Simulation summary

Li2PdO2 [Immm] was studied in PBE, where its volume per atom equals 10.6 Å3/atom. Experiment gives it a volume of 10.41 Å³/atom (diffraction).